At the optB86b-vdW level, TiV3Ru8Ni4 (space group I4/mmm) (remark: doubtful: it includes the strain energy of another functional's geometry) shows a formation energy per atom of -0.20 eV per atom.

According to r2SCAN, BaSb2B2O7 (space group R32) has a formation energy per atom of -2.32 eV per atom.

According to PBEsol, Nb12Al5SiC6 (space group P-62m) has a formation energy per atom of -0.61 eV per atom.

According to r2SCAN, MgCdTeSe (space group Cc) has a formation energy per atom of -0.95 eV per atom.

At the r2SCAN level, HfU3N4 (space group Pm-3m) (remark: doubtful) shows a formation energy per atom of -1.56 eV per atom.

At the BLYP level, anti-rutile Ti2N (remark: doubtful: it includes the strain energy of another functional's geometry) shows a formation energy per atom of -1.42 eV per atom. Measurements on it find a formation enthalpy of -397.4 kJ/mol, or -1.373 eV/atom (handbook value quoted as experimental).

According to r²SCAN+D3(BJ), Ag2HgGeS3Te (space group Cm) has a formation energy per atom of -0.27 eV per atom.

At the rVV10 level, a free-standing 2D crystal of Sn2Se3 (space group P-3m1) (number of layers: 1) shows a formation energy per atom of -0.29 eV per atom.